La3Ir4Sn4 [I-43m, no. 217] was studied in DFT (r2SCAN), where its G-modulus equals 34.2 GPa, its Young modulus equals 94.0 GPa, its Poisson ratio equals 0.37, its volumetric mass density equals 10.5 g/cm3, its hydrostatic bulk modulus equals 123 GPa and its universal anisotropy index A^U equals 1.2. When Cu (Fm-3m) is measured, the shear modulus is 48 GPa (polycrystal, 293 K), the Poisson's ratio is 0.34 (isotropic) and the bulk modulus is 137 GPa. When Cu (cubic, Fm-3m) is measured, the density is 8.93 g/cm³ (298 K). When Cu (phase not stated) is measured, the Young's modulus is 120 GPa (173 K). Within DFT (r2SCAN), 4H-Cu [P63/mmc] is found to have a G-modulus of 55.7 GPa, a Young modulus of 150 GPa, a Poisson ratio of 0.35, a volumetric mass density of 9.22 g/cm3, a hydrostatic bulk modulus of 163 GPa and a universal anisotropy index A^U of 0.35.